EuIr4B4 (P42/n): calculated and measured properties

Lattice constant c: calculated: PBE+U 3.975 Å | measured: 3.977 Å (diffraction)
Lattice constant a: calculated: PBE+U 7.722 Å | measured: 7.622 Å (diffraction)
Volume: calculated: r2SCAN 12.89 Å³/atom; PBE+U 13.17 Å³/atom; PBE 13.05 Å³/atom | measured: 12.84 Å³/atom (diffraction)